DFT-LDA gives MgBeC₄ in Cmmm, no. 65 (remark: doubtful) a mean electron effective mass of 0.47 electron masses.
rVV10 gives L12-ordered CrPt₃ a net magnetic moment of 0.66 μB per atom. In experiments on it, the net moment is 0.63 μB/atom (from the magnetisation, on an annealed alloy).